Computed values

DFT-r2SCAN predicts that a PdTeSe(11-20) slab in P3m1 (t_film = 9.8 Å) has an average nearest-neighbor distance of 2.514 angstrom, a film thickness measured between the outermost atomic centers of 7.575 angstrom and a shortest nearest-neighbor distance of 2.456 angstrom.

SevenNet-l3i5 (machine-learned potential) predicts that Mo substituting for Ti in HfZrTiN3 in P3m1 (under +3% of biaxial strain in the (0001) plane, 1 in 4) has a substitutional energy of 3.18 eV.

PET-OMAD-S (machine-learned potential) gives a HfZr2N3(001) slab in Immm (t_film = 9.6 Å) a surface energy per unit area of 2.68 J/m².

DFT-PBEsol gives the (11-20) surface of Sc2O3 in R-3 (5.4 Å film) an average nearest-neighbor distance of 2.008 angstrom, a film thickness measured between the outermost atomic centers of 3.971 angstrom and a shortest nearest-neighbor distance of 1.971 angstrom.

DFT-PBE predicts that a (001)-oriented surface of monteponite (cadmium monoxide) (t_film = 12.0 Å) has an average nearest-neighbor distance of 2.381 angstrom, a film thickness measured between the outermost atomic centers of 9.556 angstrom and a shortest nearest-neighbor distance of 2.373 angstrom.

DFT-HSE06 predicts that rutile GeO2 in P42/mnm has a calculated direct band gap of 3.031 eV. When it is measured, the band gap is 4.6 eV (rutile, single crystal, spectroscopic ellipsometry).

DFT (LDA) predicts that Pt2Co2Ga3Al3 in Pm has a ΔH_f of -0.62 eV per atom.

DFT-HSE06 predicts that the (11-20) surface of GaAl2Sb3 in P3m1 (8.7 Å film) has a conduction band minimum below the vacuum level of 3.93 eV.

DFT-PBE predicts that a Cd4ZnTe5(100) slab in Imm2 (t_film = 9.2 Å) has a surface energy per unit area of 0.20 J/m².

DFT-PBE gives a gallium-on-zinc substitution in zinc orthosilicate phase II (site fraction 1/8) a lattice parameter a of 7.160 angstrom, a c of 6.528 angstrom, an average of the 4 shortest interatomic distances from the doping site of 1.929 angstrom and a ΔV/V (per-atom volumes) of 1.137 %.

DFT (LDA) gives a free-standing 2D crystal of ZrSSe in P3m1 (1 monolayer) a calculated energy gap of 0.53 eV. Measurements on ZrSSe (P-3m1) find a band gap of 1.46 eV (single crystal, n-type, approximate).

DFT-PBEsol predicts that a germanium-on-indium substitution (site 2 of 6) in GaIn6P7 in R3m (doped with 5.56% germanium) has a lattice parameter a of 4.113 angstrom, a c of 70.28 angstrom, an average of the 4 shortest interatomic distances from the doping site of 2.403 angstrom and a ΔV/V (per-atom volumes) of -0.501 %.

PET-OMat-S (machine-learned potential) gives TiMoP in Pmn21 a shear modulus (VRH average) of 93.59 GPa and a Young's modulus (Voigt–Reuss–Hill average) of 242.2 GPa.

DFT (LDA) gives a free-standing 2D crystal of rhombohedral graphite (carbon) (number of layers: 4) a work function Φ of 4.46 eV. When C (P63/mmc) is measured, the work function is 4.8 eV (film, 7 layers, Kelvin probe force microscopy in ultra-high vacuum).

MACE-MPA-0 (machine-learned potential) predicts that InGa2Al2Sb5 in R3m (remark: without LO-TO splitting) has a highest Γ-point phonon frequency of 289 cm⁻¹.

MACE-MPA-0+D3(BJ) (machine-learned potential) predicts that a neutral Zr vacancy (site 1 of 2) in Zr3GeO8 in Cmmm (24-atom cell, from the pure elements) has a defect formation enthalpy ΔH_f of 15.31 eV.

PET-OMAD-S+D3(BJ) (machine-learned potential) predicts that Zr2TiS3Se3 in R3 (remark: without LO-TO splitting) has a highest Γ-point phonon frequency of 338 cm⁻¹.

PET-OMat-S (machine-learned potential) predicts that HfPtSi in Pnma has an atomic volume of 16.2 Å³/atom. In experiments on HfPtSi (Pnma), the volume is 15.91 Å³/atom (diffraction).

DFT-r2SCAN gives a (10-11)-oriented surface of akimotoite (magnesium metasilicate) (t_film = 8.0 Å) an IP of 5.77 eV.

DFT-PBEsol predicts that the neutral nitrogen vacancy (next to 1 Hf, 3 Ti and 2 Zr) in HfZrTi4N6 in C2/m (24-atom host supercell) has a DOS near E_F (about ±0.4 eV) of 0.385 states/eV per atom.

PBE+D3(BJ) predicts that a GaAlP2(11-20) slab in R3m (t_film = 3.9 Å) has an IP of 5.85 eV.

PW91 gives a fluorite-type platinum dialuminide(110) slab (t_film = 8.4 Å) (remark: doubtful) a DOS near E_F (about ±0.2 eV) of 0.448 states/eV per atom.

PBE+D3(BJ) predicts that S substituting for Se (site 3 of 4) in W3MoSe8 in Pmm2 (1 in 16) has a lattice parameter a of 3.272 angstrom, a lattice parameter b of 12.75 angstrom, a c of 5.667 angstrom, an average of the 3 shortest interatomic distances from the doping site of 2.411 angstrom and a ΔV/V (per-atom volumes) of -0.714 %.

PBE+D3(BJ) gives a bismuth-on-selenium substitution in 2H-tungsten(IV) selenide (site fraction 1/16) (remark: doubtful: the moment doesn't fit the electron count, so bands are partly filled on this k-mesh) a total spin moment per cell of 0.727 μ_B and a highest spin magnetic moment among all atomic sites of 0.091 μ_B.

MACE-MPA-0 (machine-learned potential) predicts that W2Co2BAs in Pmn21 has a shear modulus (VRH average) of 111.5 GPa, a Young's modulus (Voigt–Reuss–Hill average) of 298.4 GPa, a Γ-point frequency of the computational cell's topmost phonon branch of 511.0 cm⁻¹, a Poisson's ratio ν_H in the Hill approximation of 0.338, a longitudinal sound velocity v_l (polycrystalline) of 5.803 km/s and an isotropic aggregate V_S of 2.872 km/s.

HSE06@PBE gives neutral antisite zinc on the cadmium sublattice in MgCdZn2O4 in P3m1 (32-atom host supercell) a calculated largest energy gap near the Fermi level of 2.317 eV and a calculated E_LUMO − E_HOMO of 2.317 eV.

DFT-PBEsol gives a Ru3Ga(0001) slab in P63/mmc (t_film = 4.3 Å) a surface energy per unit area of 1.91 J/m².

revPBE predicts that molybdenum tetraboride in Immm has a DOS near E_F (about ±0.4 eV) of 0.100 states/eV per atom.

DFT-r2SCAN gives a half-Heusler ScPdSb(110) slab (t_film = 4.4 Å) an IP of 4.09 eV.

DFT-PBE gives a Sr2CoH6(111) slab in Fm-3m (t_film = 17.2 Å) a DOS near E_F (about ±0.2 eV) of 0.224 states/eV per atom.

DFT-PBEsol gives a L11 NiCu(11-20) slab (t_film = 6.2 Å) (remark: doubtful) a magnetic moment of 0.00 μ_B/atom.

DFT-r2SCAN predicts that SiC3O8 in C2 has a reciprocal of the direction-averaged inverse hole effective mass of 1.788 mₑ, a Γ-point frequency of the computational cell's topmost phonon branch of 1253 cm⁻¹ and an energy relative to the composition-weighted average of SiO2 and CO2 in their P41212 forms of 32.58 meV per atom.